DFT results

We ran HSE06 on Zn₃MnS₄ (P3m1) and found that its computed band gap is 3.40 eV.

When YbAgSi (P6̄2m) is calculated with r2SCAN, the CIE L* is 71, the CIELAB a* is 0.00, the CIE b* is -1 and the C* value in CIELAB color space is 2.

When Cs₃CdMn₂Cl₉ (P3̄m1) is calculated with r²SCAN+U+rVV10, the average QTAIM atomic volume of Cs is 35.1 Å³, the average QTAIM atomic volume of Cd is 15.4 Å³, the average QTAIM atomic volume of Mn is 11.2 Å³ and the average QTAIM atomic volume of Cl is 29.1 Å³.

When Tl₂PbFeBr₆ (P1̄) is calculated with r²SCAN+U+rVV10, the total magnetic moment per atom is 0.00 μ_B/atom.

When TbBS₃ (Pna2₁) is calculated with r2SCAN, the VB1–VB2 splitting is 0.00 eV.

We ran r²SCAN + spin-orbit coupling on BaBe2(BO3)2 (Fddd) and found that its VB spin splitting is 0.00 meV, its VB spin-splitting coefficient α is 0.00 eV Å, its spin-splitting energy ΔE (CB) is 0.00 meV and its CB spin-splitting coefficient α is 0.00 eV Å.

When CrNi9Si2 (P4/mmm) is calculated with r2SCAN, the shortest Ni–Ni bond length is 2.44 Å, the nearest-neighbour Ni–Si distance is 2.45 Å and the nearest-neighbour Cr–Ni distance is 2.47 Å.

We ran r²SCAN+rVV10 shifted to the HSE06 gap on TlGaSe₂ (I4/mcm) and found that its RI (long-wavelength limit) is 2.94, its high-frequency dielectric constant ε∞ is 8.62, its refractive index at a wavelength of 589 nm is 3.36, its Δn(λ → ∞) is 0.153, its optical birefringence at 589 nm is 0.066 and its optical absorption edge at 1 μm⁻¹ (direct transitions only) is 2.00 eV. Experiment gives TlGaSe2 (C2/c) a refractive index of 2.9 (single crystal, at 633 nm, light polarisation listed as parallel, [001] acoustic wave) and an electronic permittivity of 7.84 (in the basal plane, 300 K, Wemple-DiDomenico fit to the visible and near-infrared index).